DFT results

ScBi₃S₆ in P2₁/m, V_Bi⁰ (site 1 of 3), 40-atom supercell, referenced to the pure elements | HSE06 hybrid DFT (remark: doubtful: it includes the strain energy of another functional's geometry) | formation energy 2.57 eV
Ag₂CuAl₂ (112̄0) in R3m, film 4.3 angstroms in thickness | r2SCAN meta-GGA | surface formation energy 1.17 J m⁻²
BaPd₂Al₃ in Cmcm, Ag_Pd, sublattice concentration 1/8 | optB88-vdW | density of states within about 0.4 eV of the Fermi energy 0.442 states/eV per atom
Ti₄MoC₄ (100) in I4/m, film 6.8 angstroms in thickness | r2SCAN+SOC (remark: doubtful: it includes the strain energy of another functional's geometry) | surface formation energy 2.62 J m⁻²
Li2FeSiO4 in Pmn21, Cr substituting for Fe, 1 in 4 | HSE06 hybrid DFT | calculated maximum bandgap in the neighbourhood of the Fermi energy 3.274 eV | calculated energy separation between the highest filled and lowest empty states 3.274 eV | total magnetic moment per cell 16 μ_B | largest local spin magnetic moment μ_spin 3.650 μ_B
HfZrGa6 in P4/mmm | GGA-PBEsol | density of states within about 0.4 eV of the Fermi energy 0.393 states/eV per atom
Mg₅LaY₂ in I4/mmm, Bᵢ⁰, 40-atom supercell | r2SCAN meta-GGA | density of states within about 0.4 eV of the Fermi energy 0.661 states/eV per atom
ordered Cd₀.₅Zn₀.₅Se₀.₅Te₀.₅ in I2₁2₁2₁ | GGA-PBEsol | calculated maximum bandgap in the neighbourhood of the Fermi energy 0.624 eV | calculated energy separation between the highest filled and lowest empty states 0.624 eV
Ti₂VMoC₄ (112̄0) in R3m, film 7.5 angstroms in thickness | HSE06 hybrid DFT | calculated electronic band gap 0.00 eV
ordered PtS₀.₇₅Se₁.₂₅ in Pm, two-dimensional crystal, 1 layer thick | DFT-LDA (remark: doubtful) | E_vac − E_CBM 4.57 eV
Sc₆WSb₂ in P6̄2m | GGA-PBEsol | E_form -0.53 eV per atom
CsHg2TlTe3Se in P1 | CAM-B3LYP | energy at which optical absorption first reaches 10 per micrometre 4.501 eV | reflectance R at λ = 589 nm 15.54 % | real part of the complex refractive index at 589 nm 2.302 | extinction coefficient at 589 nm 0.000 | real part of the complex refractive index at 193 nm 2.436 | extinction coefficient at 193 nm 1.436
ordered Sn₀.₁₂₅Ge₀.₈₇₅Se₀.₁₂₅Te₀.₈₇₅ in P1, V_Ge⁰ (site 4 of 7), 32-atom supercell, referenced to the pure elements | DFT-LDA (remark: doubtful: it includes the strain energy of another functional's geometry) | formation energy 0.46 eV
Y₂PtNi₃Si₄ in P4̄m2, Pt_Si⁰ (site 1 of 3), 30-atom supercell, referenced to the pure elements | GGA-PBEsol | formation energy 1.02 eV
Mg3Pt2PdGa3 in P31m, neutral Ga vacancy, 27-atom cell, from the pure elements | r2SCAN meta-GGA | formation energy 1.30 eV
Cd3Hg4Te7 in Cm | r2SCAN meta-GGA | a-axis lattice constant 33.14 angstrom | unit-cell parameter b 4.648 angstrom | c 6.563 angstrom
UBi2 in P4/nmm, (100) surface, 8.8 Å film | PBEsol+SOC (remark: not the ground state; doubtful: the cells may differ in a second way, such as a distortion that only some of them made, so their differences needn't come from the stated change) | work function φ 4.37 eV
Mn₃Ga in P6₃/mmc | WC (remark: not the ground state; doubtful: the cells may be in different spin or electronic states, so their differences needn't come from the stated change) | total magnetic moment per atom 0.80 Bohr magnetons per atom [experiment: Mn3Ga (tetragonal D0_22, I4/mmm): saturation moment per atom = 0.25 μB (approximate value)]
YNiSn in P31m | r2SCAN meta-GGA | a-axis lattice constant 7.252 angstrom | c 3.918 angstrom
Ba2CdB2O6 in C2/m, (100) surface, 8.5 Å film | r2SCAN+D3(BJ)+SOC | surface formation energy 0.96 J m⁻²
Nb₃W₂Mo₄ (101̄0) in P3̄m1, film 11.7 angstroms in thickness | HSE06 hybrid DFT (remark: doubtful) | density of states within about 0.2 eV of the Fermi energy 0.518 states/eV per atom
CaMnIrGe₂ (100) in I4̄m2, film 4.0 angstroms in thickness | HSE06 hybrid DFT | work function φ 3.55 eV
PtCu₆ in R3̄ | PET-OMAD-S (machine-learned potential) | shear modulus (VRH average) 47.62 GPa | polycrystalline Young's modulus (Hill) 130.1 GPa | elastic stiffness c11 249.1 GPa | elastic stiffness c12 126.9 GPa | elastic stiffness c13 108.9 GPa | elastic stiffness c33 267.3 GPa
Ag₃Cu₃Al in R3m, Pd_Ag (site 3 of 3), sublattice concentration 1/12 | r2SCAN meta-GGA | a-axis lattice constant 2.788 angstrom | c 45.30 angstrom | average distance from the dopant site to its 12 nearest neighbors 2.722 angstrom | change in average atomic volume -0.575 %
Cu3Au-type VIr₃, Fe_Ir, with 4.17% iron | r2SCAN meta-GGA | density of states within about 0.4 eV of the Fermi energy 0.598 states/eV per atom
Sc4Au2AgGa in R-3m, (11-20) surface, 9.5 Å film | r2SCAN meta-GGA | density of states within about 0.2 eV of the Fermi energy 0.753 states/eV per atom
LaNiSb₂ in P4/nmm, Al_Ni, with 12.5% aluminum | r2SCAN meta-GGA | density of states within about 0.4 eV of the Fermi energy 0.539 states/eV per atom
Mg₄TiPt₅ (110) in P4/mmm, film 8.3 angstroms in thickness | HSE06 hybrid DFT | work function φ 4.17 eV
hexagonal YGaO3 in P63cm, Be substituting for Ga, 1 in 6 | r2SCAN+D3(BJ)-ATM | total magnetic moment per cell 1 μ_B | largest local spin magnetic moment μ_spin 0.595 μ_B
Ba₂RhNi₂ in R3̄m | GGA-PBEsol | mean atomic volume 28.5 A^3/atom
Ca5Si2Bi in Fmmm, neutral Ca-on-Bi antisite, 32-atom cell, from the pure elements | OFR2 (remark: doubtful: it includes the strain energy of another functional's geometry) | formation energy 4.23 eV
NaLuO₂ in R3̄m | HSE06 hybrid DFT | a-axis lattice constant 3.330 angstrom | c 16.53 angstrom | ρ_calc 7.219 g/cm³ | average distance from each atom to its closest neighbor 2.307 angstrom | minimum atomic pair distance r_min 2.243 angstrom [experiment: a = 3.322, c = 16.495 Å]